Calculated properties

Q: What does revTPSS give for L12 LaPd3 (Pm-3m, no. 221)?
A: The lattice parameter along the a axis is 4.158 Å.
As measured, it has a = 4.234 Å (diffraction).

Q: What does MACE-MPA-0 (a learned potential that was trained on PBE), at its own relaxed structure and not DFT's give for FeB-type TiSi (Pnma)?
A: The enthalpy of formation is -0.8 eV/atom.
Experiment gives it a formation enthalpy of -164.6 kJ/mol (298 K).

Task: estimate the GGA-PBEsol result for Mg2Si (Fm-3m, no. 225).
Answer: enthalpy of formation -0.2 eV/atom
Experiment gives it a formation enthalpy of -0.23 eV/atom.

Task: estimate the r²SCAN result for monoclinic Cu2GeS3 (Cc).
Answer: second-order elastic constant C33 143 GPa, second-order elastic constant C44 30.7 GPa and second-order elastic constant C66 42.5 GPa